Within HSEsol, SrMgHfTiO6 (space group F-43m, No. 216) (under an applied pressure of 4 GPa) is found to have a calculated minimum direct band gap of 3.075 eV.

Within LDA, SnS2 (space group I-42d, No. 122) is found to have a cell volume per atom of 25 Å^3/atom.

VPtS4 (space group P2/m, No. 10) was studied in r²SCAN, where its average DOS within approximately ±0.2 eV of the Fermi level equals 0.430 states/eV per atom, its spin polarization ratio near the Fermi energy equals 64.55 % and its largest single-site spin moment (m_max) equals 1.325 μ_B.

Within PBE+D3(BJ), GaAlO3 (space group Cm, No. 8) ((001)-plane biaxial strain: +2%, cell clamped out of plane) is found to have an electron band mass of 0.30 m_e.

YScGa6N8 (space group C2/m, No. 12) was studied in GGA-PBEsol, where its ΔE_f equals -0.5 eV per atom.

Within HSE06@PBE, vacancy-ordered double perovskite Cs2TeCl6 (uniaxial strain ∥ [110]: -1.5%) is found to have a calculated band gap of 3.4 eV. Measurements on unstrained Cs2TeCl6 (Fm-3m) find an optical gap of 3.15 eV (powder, 300 K, UV-vis absorption).

Within r²SCAN, ThCu2H2 (space group P6/mmm, No. 191) is found to have a ΔE_f of -0.3 eV per atom.

Within GGA-PBEsol, Ba3Sr3Mn2N6 (space group P-6, No. 174) (biaxially strained by +3% in the (0001) plane) is found to have an ε_zz (z normal to the (0001) plane) of -2.000 %.

Cr2WMoN4 (space group Pmm2, No. 25) was studied in GGA-PBEsol, where its average DOS within approximately ±0.2 eV of the Fermi level equals 0.632 states/eV per atom, its spin polarization ratio near the Fermi energy equals 11.91 % and its largest single-site spin moment (m_max) equals 0.940 μ_B.

B1 HfN (biaxially strained by +0.75% in the (001) plane) was studied in MACE-MPA-0 (machine-learned potential), where its total energy per atom referenced to zero strain equals 2.198 meV/atom and its mean biaxial stress (tension positive) equals 3.953 GPa.

alpha-CsSnI3 (uniaxially strained by +2.4% along [111], zero transverse strain) was studied in PBE+D3+SOC (remark: doubtful: the gap is so narrow that the bands may be crossed or inverted), where its calculated band gap equals 0.0 eV.

MgZn2O3 (space group Cm, No. 8) (biaxially strained by -1% in the (001) plane) was studied in LDA, where its electron band mass equals 0.22 m_e.

Within r²SCAN, MgSnO2 (space group P4mm) is found to have a calculated minimum direct band gap of 2.480 eV.

monoclinic Na2CO3 (biaxially strained by -1.5% in the (001) plane) was studied in GGA-PBEsol, where its cell volume per atom equals 11 Å^3/atom. When unstrained Na2CO3 (C2/m) is measured, the volume is 11.56 Å³/atom (295 K, diffraction).

Within GGA-PBEsol, 2H-AuAlO2 (space group P63/mmc) is found to have a harmonic average of the effective mass of holes over crystal directions of 1.556 m_e.

TaN (space group P63/mmc) was studied in GGA-PBEsol, where its average DOS within approximately ±0.2 eV of the Fermi level equals 0.168 states/eV per atom.

YCoPb5 (space group P4/mmm, No. 123) was studied in LDA, where its calculated band gap equals 0.0 eV.

Within GGA-PBE, Ag3Cu3N2 (space group P-4m2, No. 115) (uniaxial strain ∥ [110]: +1.5%) is found to have an average lateral strain of -0.618 %.

Zn2AsI (space group P-6m2, No. 187) (under an applied pressure of 0.5 GPa) was studied in PET-MAD-S 1.6 (machine-learned potential), where its cell volume per atom equals 22 Å^3/atom.

Within optB88-vdW, AuAsPF (space group P3m1, No. 156) is found to have an average DOS within approximately ±0.2 eV of the Fermi level of 0.607 states/eV per atom and a Fermi-surface average of v_F of 3.810 10⁵ m/s.

Within GGA-PBE, BaCdPF (space group P4/nmm, No. 129) (biaxially strained by +3% in the (001) plane) is found to have a cell volume per atom of 24 Å^3/atom.

Sn4S5Se3 (space group Cm, No. 8) was studied in GGA-PBEsol, where its minimum distance from Sn to its nearest neighbors equals 2.575 Å and its largest Sn–ligand distance in the first coordination shell equals 2.706 Å.

Within revTPSS, rock-salt SnAs (space group Fm-3m) is found to have an average DOS within approximately ±0.2 eV of the Fermi level of 0.322 states/eV per atom and a Fermi-surface average of v_F of 14.72 10⁵ m/s.

Within LDA, BiCoO3 (space group R3c, No. 161) (biaxially strained by +1% in the (0001) plane) is found to have a total energy per atom referenced to zero strain of 2.302 meV/atom and a mean biaxial stress (tension positive) of 3.439 GPa.

Within BLYP, Cu2SSe (space group P3m1) (-1.5% biaxial strain in the (0001) plane) is found to have a cell volume per atom of 20 Å^3/atom.

SnSSe (space group P2/m, No. 10) (uniaxial strain ∥ [001]: +1%) was studied in PBE+D3(BJ), where its calculated band gap equals 0.7 eV. As measured, SnSSe (alloy, P-3m1) has a band gap of 1.59 eV (nanostructure, diffuse reflectance).

Within GGA-PBE, C54 TiSi2 (space group Fddd, No. 70) (under an applied pressure of 12 GPa) is found to have a cell volume per atom of 13 Å^3/atom. Experiment gives TiSi2 (Fddd) at ambient pressure a volume of 14.14 Å³/atom (diffraction).

IrPd2NiGe2 (space group P-4m2, No. 115) (uniaxial strain ∥ [001]: -1.6%) was studied in GGA-PBE, where its cell volume per atom equals 15 Å^3/atom.

Within GGA-PBE, TaNbN2 (space group P-62m, No. 189) (sheared by +3% between the [1-100] and [0001] axes) is found to have an average DOS within approximately ±0.4 eV of the Fermi level of 0.090 states/eV per atom, a total energy per atom referenced to zero strain of 6.919 meV/atom and a shear stress component of 6.736 GPa.

Within PET-OMAD-S (machine-learned potential), PbHf2W2S6 (space group P4/mmm, No. 123) is found to have a ΔE_f of -0.7 eV per atom.

HfTi3O8 (space group Cmmm, No. 65) (biaxially strained by -3% in the (100) plane) was studied in GFN1-xTB (tight binding) (remark: doubtful), where its electron band mass equals 3.51 m_e.

Within PBE+D3(BJ), TiS2 (space group P-3m1) (remark: without LO-TO splitting) is found to have an ω_max(Γ) of 384 cm⁻¹.